compound & space group & system & theory & incompressibility [GPa] & experiment \\
\hline
L12 Zn$_{3}$Ti & - & - & DFT (PBEsol) & 115 & - \\
orthorhombic tantalum phosphide TaP & Fdd2, #43 & - & DFT (PBEsol) & 220 & TaP (I41md): bulk modulus = 225 GPa (synchrotron XRD in a diamond anvil cell) \\
trigonal tantalum niobium carbide TaNb$_{2}$C$_{3}$ & P$\bar{3}$m1, #164 & - & DFT (PBEsol) & 328 & - \\
Pd & - & - & DFT (PBE) & 170 & bulk modulus = 180.8 GPa (300 K) \\
Ca3AsCl3 & Pm-3m & - & DFT (PBEsol) & 41 & - \\
aluminum nitride AlN & - & uniaxially strained by +1.5% along [11$\bar{2}$0] & DFT (PBEsol) & 196 & unstrained AlN (wurtzite, P63mc): bulk modulus = 210 GPa (300 K) \\
delafossite ScCuO$_{2}$ & R$\bar{3}$m, #166 & - & DFT (PBEsol) & 148 & - \\
Ca2Sb & I4/mmm & - & PET-OMAD-S (machine-learned potential) & 36 & - \\
tetragonal ordered Mg$_{0.5}$Hg$_{0.5}$S & P$\bar{4}$m2, #115 & +1% equibiaxial strain in (001) & DFT (PBEsol) & 57 & - \\
TlBiSe2 & C2/m & - & DFT (PBEsol) & 43 & TlBiSe2 (R-3m): bulk modulus = 35.1 GPa (powder, equation of state under pressure) \\
SrGaSnH & P3m1 & +1.6% biaxial strain in the (0001) plane & DFT (PBEsol) & 39 & - \\
WMo5Pt2 & P-4m2 & - & DFT (PBEsol) & 296 & - \\
BeZnS2 & P-4m2 & - & PET-OMAD-S (machine-learned potential) & 84 & - \\
tetragonal intermetallic RuTaAl$_{2}$ & I4/mmm, #139 & - & DFT (PBEsol) & 183 & - \\
cubic intermetallic Mo$_{3}$Ag & Pm$\bar{3}$m, #221 & - & EAM (force field) & 154 & - \\
hexagonal Nb$_{2}$BAs & P6$_{3}$/mmc, #194 & - & DFT (PBEsol) & 205 & - \\
Y4SeS3 & Pm-3m & - & DFT (PBEsol) & 100 & - \\
rock-salt CaS & - & - & r2SCAN meta-GGA & 61 & bulk modulus = 56.7 GPa (298 K, isothermal) \\
tetragonal hafnium titanium zirconium nitride Hf$_{2}$TiZrN$_{4}$ & I$\bar{4}$m2, #119 & - & DFT (PBEsol) & 278 & - \\
tetragonal copper indium gallium telluride Cu$_{2}$InGaTe$_{4}$ & I$\bar{4}$, #82 & - & DFT (PBEsol) & 53 & - \\
3R-GaCuO$_{2}$ & - & under 5 GPa & DFT (PBEsol) & 188 & GaCuO2 (delafossite, R-3m) at ambient pressure: bulk modulus = 202 GPa (powder) \\
rhombohedral barium mercury oxide BaHgO$_{2}$ & R$\bar{3}$m, #166 & - & DFT (PBEsol) & 52 & - \\
trigonal TiHf$_{2}$C$_{2}$N & P$\bar{3}$m1, #164 & - & r2SCAN meta-GGA & 256 & - \\
tetragonal ordered Cd$_{0.5}$Zn$_{0.5}$Te & P$\bar{4}$m2, #115 & - & DFT (PBEsol) & 45 & - \\
tetragonal intermetallic RuIr & P4/mmm, #123 & - & DFT (PBEsol) & 372 & - \\
rhombohedral GaInNAs & R3m, #160 & - & PET-OMat-S (machine-learned potential) & 66 & - \\
hexagonal molybdenum phosphide MoP & P$\bar{6}$m2, #187 & - & PET-OMAD-S (machine-learned potential) & 218 & bulk modulus = 213 GPa (WC-type hexagonal, powder, 300 K, high-pressure synchrotron XRD) \\
L12 Al$_{3}$Sc & - & - & PW91 & 85 & bulk modulus = 99 GPa (L1_2, 298 K) \\
rock-salt CaSe & Fm$\bar{3}$m, #225 & - & DFT-LDA & 58 & bulk modulus = 49 GPa (NaCl type, mean cation polyhedral modulus, equals crystal's by symmetry) \\
indium phosphide InP & - & under 1 GPa & DFT (PBEsol) & 72 & InP (F-43m) at ambient pressure: bulk modulus = 71.1 GPa \\
tetragonal KBrF$_{4}$ & I4/mcm, #140 & - & PET-OMAD-S (machine-learned potential) & 20 & - \\
rock-salt SrSe & - & uniaxially strained by -1.6% along [110] & DFT (PBEsol) & 47 & unstrained SrSe (Fm-3m): bulk modulus = 45.2 GPa (powder) \\